{"compound": "AgAsS", "space_group": "Pnma", "method": "DFT (r2SCAN)", "atomic volume [Å³/atom]": 23.4}
{"compound": "Be₂(SCN)₂S", "space_group": "P3̄m1", "method": "r2SCAN+rVV10", "atomic volume [Å³/atom]": 16.2}
{"compound": "Ge₂PoI₂", "space_group": "R3̄m", "method": "HSE06+D3", "atomic volume [Å³/atom]": 31.4}
{"compound": "BiAsO₃", "space_group": "Cc", "method": "r2SCAN+rVV10", "atomic volume [Å³/atom]": 16.0}
{"compound": "tantalum monosulfide (TaS)", "space_group": "P6₃/mmc", "method": "DFT (r2SCAN)", "atomic volume [Å³/atom]": 15.3}
{"compound": "PrRhCd₂", "space_group": "Fm3̄m", "method": "r2SCAN+rVV10", "atomic volume [Å³/atom]": 21.3}
{"compound": "calcium hydride bromide (CaHBr)", "space_group": "P4/nmm", "experiment": "volume 19.62 Å³/atom (diffraction)", "method": "HSE06+D3", "atomic volume [Å³/atom]": 18.3}
{"compound": "Na4Sn3F10", "space_group": "C2/c", "experiment": "volume 18.19 Å³/atom (diffraction)", "method": "DFT (r2SCAN)", "atomic volume [Å³/atom]": 17.2}
{"compound": "LiScPtSn", "space_group": "F4̄3m", "method": "r2SCAN+rVV10", "atomic volume [Å³/atom]": 16.9}
{"compound": "SiBr₂Cl₄", "space_group": "C2", "method": "r2SCAN+rVV10", "atomic volume [Å³/atom]": 32.2}
{"compound": "RuP₈", "space_group": "C2/m", "method": "DFT (r2SCAN)", "atomic volume [Å³/atom]": 16.8}
{"compound": "CuMgAlSe₃", "space_group": "Cm", "method": "hybrid DFT (HSE06)", "atomic volume [Å³/atom]": 23.4}
{"compound": "lithium aluminium hydride (LiAlH₄)", "space_group": "P2₁/c", "method": "DFT (r2SCAN)", "atomic volume [Å³/atom]": 8.4}
{"compound": "V₄MoO₁₃", "space_group": "P1", "system": "no spin", "method": "DFT (r2SCAN)", "atomic volume [Å³/atom]": 13.0}
{"compound": "silver(I) carbonate (Ag₂CO₃)", "space_group": "P2₁/m", "experiment": "volume 12.57 Å³/atom (diffraction)", "method": "r2SCAN+D4", "atomic volume [Å³/atom]": 12.2}
{"compound": "RbCuCd₄As₂", "space_group": "R3̄m", "method": "DFT (PBE)", "atomic volume [Å³/atom]": 26.9}
{"compound": "Li₆Cu₈Cd₁₅", "space_group": "R3̄m", "method": "DFT (LDA)", "atomic volume [Å³/atom]": 15.2}
{"compound": "VRe", "space_group": "Pm3̄m", "method": "DFT (r2SCAN)", "atomic volume [Å³/atom]": 13.8}
{"compound": "Ba₂Al₂GeSi", "space_group": "P6̄m2", "method": "r2SCAN+rVV10", "atomic volume [Å³/atom]": 27.9}
{"compound": "LiAlMo2O8", "space_group": "P-3m1", "experiment": "LiAlMo2O8 (P-1): volume 12.83 Å³/atom (diffraction)", "method": "DFT (r2SCAN)", "atomic volume [Å³/atom]": 12.6}
{"compound": "Mn₃As₂", "space_group": "P2₁/m", "method": "r2SCAN+rVV10", "atomic volume [Å³/atom]": 20.4}
{"compound": "K₃NbWO₇", "space_group": "Cmc2₁", "method": "DFT (r2SCAN)", "atomic volume [Å³/atom]": 14.2}
{"compound": "BiB3O6", "space_group": "Pca21", "experiment": "BiB3O6 (C2): volume 11.13 Å³/atom (diffraction)", "method": "DFT (r2SCAN)", "atomic volume [Å³/atom]": 8.8}
{"compound": "LaPtGe", "space_group": "I4₁md", "method": "r2SCAN+rVV10", "atomic volume [Å³/atom]": 22.8}